Computed values

At the r2SCAN+rVV10 level, C26H32F2S2 in P-1, no. 2 shows a volume of 8.8 Å3/atom.

According to r2SCAN meta-GGA, NaMn2Cr3S8 in R3m, no. 160 has a volume of 19.0 Å3/atom.

According to r2SCAN+rVV10, C10H9Br4N3Pt in P21/m, no. 11 has a volume of 12.7 Å3/atom.

According to r2SCAN meta-GGA, ordered Ta0.25Nb0.75V2 in P3m1, no. 156 has a volume of 15.0 Å3/atom.

At the r2SCAN+rVV10 level, C8H12O2 in P21/c, no. 14 shows a volume of 7.3 Å3/atom. In experiments on it, the volume is 8.02 Å³/atom (223 K, diffraction).

According to r2SCAN meta-GGA, Au2InGa in P21/m has a volume of 19.6 Å3/atom.

At the r2SCAN+rVV10 level, RaBrF in P4/nmm, no. 129 shows a volume of 27.0 Å3/atom.

At the r2SCAN meta-GGA level, MoGa2 in Cmcm, no. 63 shows a volume of 15.1 Å3/atom.

According to r2SCAN meta-GGA, TbNiSn in Pnma, no. 62 has a volume of 20.3 Å3/atom.

At the r2SCAN+rVV10 level, Y2BrCl2 in C2/m shows a volume of 26.6 Å3/atom.

At the r2SCAN+rVV10 level, C7H7BrO in P21 shows a volume of 10.5 Å3/atom. Experimentally, it has a volume of 11.15 Å³/atom (295 K, diffraction).

According to r2SCAN meta-GGA, SrPd4SbAs2 in P4/mmm, no. 123 has a volume of 19.7 Å3/atom.

According to r2SCAN meta-GGA, zircon-type LaPO4 has a volume of 13.8 Å3/atom. Experimentally, LaPO4 (P21/c) has a volume of 12.74 Å³/atom (diffraction).

According to r2SCAN meta-GGA, K3HgNp2O9 in P-3m1, no. 164 has a volume of 15.6 Å3/atom.

At the r2SCAN meta-GGA level, SrNiPtAl5 in Imm2 shows a volume of 18.2 Å3/atom.

At the r2SCAN meta-GGA level, Tb2NiAs2 in P63/mmc, no. 194 shows a volume of 20.7 Å3/atom.